Calculated properties

A Vac_{Mg}⁰ center in cubic CaMg₂La [Fm3̄m, no. 225] (vs. pure elements, 32 atoms/cell) was studied in PET-OMat-S (machine-learned potential), where its defect formation energy equals 1.1 eV.
Within DFT (r2SCAN), a B_{C} center (site 7 of 8) in monoclinic W₃Si₅C₈ [Pm, no. 6] (substitution level 1/16) is found to have a density of states within about 0.4 eV of the Fermi energy of 0.359 states/eV per atom.
Experiment gives bulk ScAgO2 (R-3m) an optical gap of 3.8 eV (powder, diffuse reflectance). Within DFT (PBEsol), the (112̄0) face of delafossite ScAgO₂ [R3̄m, no. 166] (thickness t = 9.6 Å) is found to have a calculated VBM–CBM gap of 2.2 eV.
Within DFT (PBEsol), a Vac_{Pt}⁰ center (next to 3 Ag and 9 Pt) in rhombohedral Pt₄Ag [R3̄m, no. 166] (supercell of 35 atoms) is found to have a density of states within about 0.4 eV of the Fermi energy of 1.186 states/eV per atom.
V substituting for Mn in MnAl12 [Im-3] (1 in 4) was studied in DFT (r2SCAN), where its substitutional energy equals -0.1 eV.
The (110) surface of Sc5ZrAu4 [P4/mmm] (9.4 Å film) was studied in DFT (r2SCAN), where its workfunction equals 3.6 eV.
tetragonal TiVN₂ [P4/mmm, no. 123] was studied in optPBE-vdW, where its transverse acoustic velocity v_T in polycrystalline form equals 5.440 km/s and its θ_D^el equals 857.3 K.
Within rVV10, a nanosheet of tetragonal NpOI [P4/nmm, no. 129] (1 monolayer) is found to have a heat of formation of -2.5 eV/atom.
trigonal La₂SnI₂ [P3̄m1, no. 164] was studied in rVV10, where its V/N equals 41 A^3/atom.
A Si_{Ta}⁰ center (9-fold site) in orthorhombic Ta₂Si [Pnma, no. 62] (24-atom cell, Si-rich growth conditions) was studied in AM05 (remark: doubtful: it includes the strain energy of another functional's geometry), where its defect formation energy equals 1.4 eV.
A nanosheet of beta-InSe [P6₃/mmc, no. 194] (layer count 2) was studied in r²SCAN+D3(BJ), where its orientationally averaged effective hole mass (harmonic average) equals 3.136 m₀.
A Mg_{W} center in scheelite-type BaWO₄ [I4₁/a, no. 88] (Mg doping level: 25%) was studied in DFT (PBEsol) (remark: doubtful: this method may have relaxed the cell to another structure than the given one), where its maximum spin magnetic moment on a single atom equals 0.899 μ_B.
A Vac_{Ir}⁰ center in cubic YIrZn₄ [F4̄3m, no. 216] (vs. pure elements, 24 atoms/cell) was studied in DFT (r2SCAN) (remark: doubtful), where its defect formation energy equals 2.9 eV.
Within DFT (r2SCAN), a neutral Nb vacancy (next to 4 Al, 6 Nb and 4 W) in Nb5W4Al [P4/mmm] (40-atom cell) is found to have a density of states within about 0.4 eV of the Fermi energy of 0.669 states/eV per atom.
The (10-11) surface of MgRh2Bi4 [R-3m] (3.9 Å film) was studied in MACE-MPA-0 (machine-learned potential), where its E_surf equals 0.5 J/m2.
Within vdW-DF3-opt1, the (110) surface of YScPd2 [Fm-3m] (7.1 Å film) (remark: doubtful: it includes the strain energy of another functional's geometry) is found to have an E_surf of 1.3 J/m2.